First-principles data

Na in P63/mmc
functional: r²SCAN
volume: 38 Å³ per atom
experiment: volume = 37.81 Å³/atom (5 K, diffraction)

GaBP$_{2}$ in P$\bar{4}$m2, -1.5% equibiaxial strain in (001), other strain components zero
functional: rSCAN
energy relative to the unstrained cell: 6.445 meV/atom
mean in-plane stress, positive in tension: -4.424 GPa

hexagonal close-packed Li
functional: PET-OMAD-S (machine-learned potential)
volume: 20 Å³ per atom
experiment: volume = 21.34 Å³/atom (78 K, diffraction)

W$_{2}$CoB$_{2}$ in Immm
functional: LDA
density of states within about 0.2 eV of the Fermi level: 0.472 states/eV per atom

Al$_{2}$PSb in P$\bar{4}$m2, uniaxial strain ε = +1% along [100]
functional: PET-OMat-S (machine-learned potential)
volume: 25 Å³ per atom

WSiC$_{2}$ in P$\bar{4}$m2
functional: PBE
volume: 12 Å³ per atom

CdTe, under 1 GPa pressure
functional: r²SCAN
hole mass (harmonic mean over directions): 0.211 m_e
experiment: CdTe (zincblende, F-43m) at ambient pressure: hole mass = 0.66 m_e (77 K)

AlBN$_{2}$ in P$\bar{4}$m2, (110) plane strained biaxially by -2%
functional: PET-OMAD-S (machine-learned potential)
energy relative to the unstrained cell: 9.117 meV/atom
mean in-plane stress, positive in tension: -9.426 GPa

GaSb, uniaxial strain ε = -2% along [001]
functional: PBEsol
density: 5.627 g/cm³
mean distance to the nearest neighbour: 2.638 Å
shortest distance from Ga to its first shell of neighbours: 2.638 Å
longest distance from Ga to its first shell of neighbours: 2.638 Å
mean transverse strain: 0.597 %
experiment: unstrained GaSb (cubic, F-43m): density = 5.61 g/cm³

kotulskite (PdTe)
functional: PET-OMat-S (machine-learned potential)
volume: 22 Å³ per atom
experiment: volume = 21.17 Å³/atom (diffraction)

Hf$_{2}$VCN$_{2}$ in P3m1
functional: r²SCAN
volume: 11 Å³ per atom

γ-LiBO$_{2}$, (001) plane strained biaxially by -0.75%
functional: PW91
energy relative to the unstrained cell: 0.682 meV/atom
mean in-plane stress, positive in tension: -1.706 GPa

fcc Ca in Fm-3m, +2% biaxial strain in the (111) plane
functional: r²SCAN
theoretical band gap: 0.0 eV
experiment: unstrained Ca (fcc, Fm-3m): band gap = 0 eV (a metal, no gap)

perovskite CsCaF$_{3}$
functional: PBE+D3(BJ)
theoretical smallest direct gap: 7.035 eV

BaPbSe$_{2}$ in P4/mmm
functional: HSE06
theoretical band gap: 1.6 eV

ZrMoSi2 in R-3m, on the lattice of ZrTaSi2
functional: r²SCAN
density of states within about 0.2 eV of the Fermi level: 0.591 states/eV per atom
mean Fermi velocity: 3.518 10⁵ m/s
shear modulus (Hill average): 49.33 GPa
Young's modulus (Hill average): 130.3 GPa
elastic constant C11: 189.7 GPa
elastic constant C12: 76.54 GPa

half-Heusler TiNiGe in F-43m
functional: PET-OMAD-S (machine-learned potential)
shear modulus (Hill average): 82.63 GPa
Young's modulus (Hill average): 209.2 GPa
elastic constant C11: 249.9 GPa
elastic constant C12: 98.46 GPa
elastic constant C44: 87.61 GPa
Poisson's ratio (Hill average): 0.266

CuAg3Br4 in Pm-3m
functional: PBEsol
volume: 22 Å³ per atom

half-Heusler TiNiSn in F-43m
functional: WC
hole mass (harmonic mean over directions): 0.921 m_e

CaRu$_{2}$P$_{2}$ in I4/mmm
functional: PBEsol
phonon-limited resistivity at 300 K: 15 μΩ cm

MgCdS$_{2}$ in R3m
functional: PBEsol
remark: without LO-TO splitting
highest zone-center phonon: 335 cm⁻¹

Ni$_{3}$P in P6$_{3}$22
functional: PBEsol
density of states within about 0.2 eV of the Fermi level: 0.401 states/eV per atom

InAlP$_{2}$ in P3m1
functional: PBEsol
elastic constant C13: 40.66 GPa
elastic constant C33: 152.9 GPa
elastic constant C44: 30.14 GPa
Poisson's ratio (Hill average): 0.289
Vickers hardness (empirical estimate): 5.589 GPa
longitudinal speed of sound in a polycrystal: 5.803 km/s

D022 NbAl$_{3}$, under 10 GPa pressure
functional: LDA
remark: doubtful
density of states within about 0.2 eV of the Fermi level: 0.121 states/eV per atom